BaAgBiSe3 [#11] by HSE06 hybrid DFT -> theoretical widest gap near the Fermi level 1.538 eV, theoretical gap between filled and empty levels 1.538 eV
beta1-K2ThF6, O-on-F substitution (OF) (10-fold site), 16.7% O-doped by B1WC -> theoretical widest gap near the Fermi level 4.085 eV, theoretical gap between filled and empty levels 3.093 eV, net spin moment of the cell 1 μB, largest spin moment on one atom 0.735 μB
MgZr2N3 [#62], Cd-on-Mg substitution (CdMg), 1/8 substitution by r²SCAN-L (remark: doubtful: it includes the strain energy of another functional's geometry) -> substitution energy 3.25 eV
CaAgAl6 [#123], neutral Ag-on-Ca antisite (AgCa), pure-element reservoirs, 32-atom supercell by r2SCAN meta-GGA -> defect formation energy 2.90 eV
(100)-oriented TaWN surface [#129], 4.6 Å thick by HSE06 hybrid DFT -> work function 4.18 eV
Nb2Pt3S6Se4 [P3m1], Cr substituting for Nb (next to 6 S), 1 in 6 by HSE06 hybrid DFT (remark: doubtful) -> net spin moment of the cell 3.46 μB
WMoS2Se2 [#12], two-dimensional crystal, 1L by r2SCAN meta-GGA (remark: doubtful: it includes the strain energy of another functional's geometry) -> energy of formation -0.78 eV per atom
SiSn [Pnnm], (010) surface, 12.7 Å film, hydrogen-capped by HSE06 hybrid DFT -> theoretical band gap 1.41 eV
SrMg4La [F-43m] by WC -> density of states within about 0.4 eV of the Fermi level 0.863 states/eV per atom
ZrSiO4 [#31] by MS2 -> theoretical band gap 3.33 eV [experiment: ZrSiO4 (phase not stated): band gap = 6.5 eV (approximate)]
Hf2CrIn [#123] by PET-OMat-S (machine-learned potential) (remark: without LO-TO splitting) -> top optical phonon 197 cm⁻¹
Y2TeSe2 [#12] by HSE06 hybrid DFT -> energy of formation -2.01 eV per atom
argutite (GeO2), Ir-on-Ge substitution (IrGe), 1/8 substitution by mBEEF -> net spin moment of the cell 1 μB, largest spin moment on one atom 0.662 μB
(100)-oriented SrAg2In5 surface [#71], 11.0 Å thick by HSE06 hybrid DFT -> density of states within about 0.2 eV of the Fermi level 0.431 states/eV per atom
In3Ga2N5 [Cm], Si substituting for N (site 2 of 5), 1 in 15 by HSE06 hybrid DFT (remark: doubtful: a hybrid seldom loses a moment, so this one has probably kept a false state from its start) -> net spin moment of the cell 0.001 μB, largest spin moment on one atom 0.000 μB
Mo2RhCo [#123], W-on-Mo substitution (WMo), 1/16 substitution by r²SCAN+rVV10 -> density of states within about 0.4 eV of the Fermi level 0.630 states/eV per atom
LaVO4 [P21/c], Hf substituting for V, 1 in 4 by DD-r²SCANH (remark: doubtful) -> theoretical widest gap near the Fermi level 3.506 eV [experiment: undoped LaVO4 (monoclinic monazite, P21/c): band gap = 3.5 eV (powder)]
(110)-oriented Zn2PAt surface [#122], 6.3 Å thick by mBEEF (remark: doubtful: it includes the strain energy of another functional's geometry) -> surface energy 0.36 J/m²
NiSe, film with its surfaces parallel to the (0001) planes, ca. 8 Å thick, outermost selenium exchanged for sulfur by DFT (PBEsol) -> mean distance to the nearest neighbour 2.143 Å, height between the outermost atoms 5.386 Å, distance from a replaced site to the nearest atom of the rest of the film 2.099 Å
Zr2TiPdTe8, neutral Te vacancy (VTe) (site 6 of 8) in a sheet, pure-element reservoirs, 36-atom supercell by HSE06 hybrid DFT (remark: doubtful: it includes the strain energy of another functional's geometry) -> defect formation energy 2.28 eV
HP2-SiS2 [#14], Cu-on-Si substitution (CuSi) (site 2 of 3), 1/12 substitution by DFT (PBEsol) -> substitution energy 3.66 eV
HfZrV4 [#216] by r2SCAN meta-GGA -> lattice constant a 7.309 Å
(11-20)-oriented Mg2B surface [#164], 9.4 Å thick by HSE06 hybrid DFT -> density of states within about 0.2 eV of the Fermi level 0.329 states/eV per atom
MgY3Ag4 [#123], Sc-on-Y substitution (ScY) (site 3 of 3), 1/12 substitution by MS-PBEl (remark: doubtful: it includes the strain energy of another functional's geometry) -> substitution energy 0.22 eV
Fe7Co [#166], neutral Fe vacancy (VFe) (site 4 of 4), 32-atom cell, Co-rich growth conditions by DFT (PBEsol) -> defect formation energy 2.50 eV
(100)-oriented LaCoNiP2 surface [#119], 7.6 Å thick by HSE12 -> theoretical band gap 0.00 eV
(001)-oriented BaZnCl4 surface [#60], 6.8 Å thick by DFT (PBEsol) -> electron affinity 2.98 eV
BaLa2RuO6 [#148] by PBEsol+DMFT -> largest lasting moment of a d shell in the paramagnet 1.744 μB, largest instantaneous moment of a d shell 2.101 μB
Ta3Nb3W2C4 [#156], neutral Ta vacancy (VTa) (site 2 of 3), pure-element reservoirs, 48-atom supercell by r²SCAN+SOC (remark: doubtful: it includes the strain energy of another functional's geometry) -> defect formation energy 4.52 eV
TaW3Mo [Fmm2] by r²SCAN+SOC -> theoretical band gap 0.00 eV
BaPt3Cu2 [#191], neutral H interstitial defect (H_i), 36-atom host supercell by r2SCAN meta-GGA -> largest shift of a host atom 0.082 Å
(100)-oriented LaAg2Zn2 surface [#139], 4.3 Å thick by r²SCAN+SOC -> density of states within about 0.2 eV of the Fermi level 0.841 states/eV per atom